DFT results

| Formula | Symmetry | Case | experiment | Functional | Volume per atom [Å³/atom] |
|---|---|---|---|---|---|
| chalcopyrite ZnGeAs2 | I-42d | - | volume = 22.40 Å³/atom (diffraction) | r²SCAN+D4 | 22.3 |
| Pa3O4N2Br | R3m, No. 160 | no spin | - | GGA-PBE | 15.4 |
| K5Na(IO3)6 | P3 | no spin | - | r²SCAN | 17.6 |
| LiZr4Se5 | R3m | - | - | r²SCAN | 20.0 |
| V5Ge3 | I4/mcm, No. 140 | - | V5Ge3 (P63/mcm): volume = 14.23 Å³/atom (diffraction) | r²SCAN | 13.8 |
| EuF3 | P63/m | - | EuF3 (Pnma): volume = 12.74 Å³/atom (diffraction) | r²SCAN | 14.4 |
| Sr2Ta2O7 | Cmcm, No. 63 | - | Sr2Ta2O7 (Cmc21): volume = 13.84 Å³/atom (diffraction) | r²SCAN | 14.0 |
| CaMgSi | I4/mmm, No. 139 | - | CaMgSi (Pnma): volume = 22.68 Å³/atom (100 K, diffraction) | r²SCAN | 23.4 |
| NiRhSb2Te2 | P21, No. 4 | - | - | r²SCAN | 21.9 |
| CaSnO3 | R3c | - | CaSnO3 (Pm-3m): volume = 10.97 Å³/atom (diffraction) | r²SCAN+rVV10 | 12.5 |
| RbCuH2 | R-3m | - | - | r²SCAN | 24.0 |
| EuAlSiH | P3m1, No. 156 | - | - | r²SCAN | 17.6 |
| Y3ThN4 | R-3m, No. 166 | - | - | GGA-PBE | 15.5 |
| LuBiO4 | P4/nbm | - | - | r²SCAN+rVV10 | 12.5 |
| BaB4O7 | P21212, No. 18 | - | - | r²SCAN | 8.9 |
| Zn3S2Cl2 | Cm, No. 8 | - | - | r²SCAN | 22.6 |
| Th2Zn3Sb3N2 | Imm2, No. 44 | - | - | r²SCAN | 22.7 |
| Th8S7 | Fm-3m, No. 225 | - | - | GGA-PBE | 24.6 |
| ScInF6 | R-3, No. 148 | - | - | r²SCAN+rVV10 | 14.0 |
| Ru2CrGe | Fm-3m | - | - | GGA-PBEsol | 13.1 |
| Li2Sr3P2 | R-3m, No. 166 | - | - | BEEF-vdW | 27.5 |
| Cu3I2Cl | P-3m1, No. 164 | - | - | r²SCAN+rVV10 | 23.7 |
| CdBeO2 | Pna21, No. 33 | - | - | r²SCAN+rVV10 | 10.4 |
| Ta2Ir3B5 | Imm2, No. 44 | - | - | r²SCAN | 11.0 |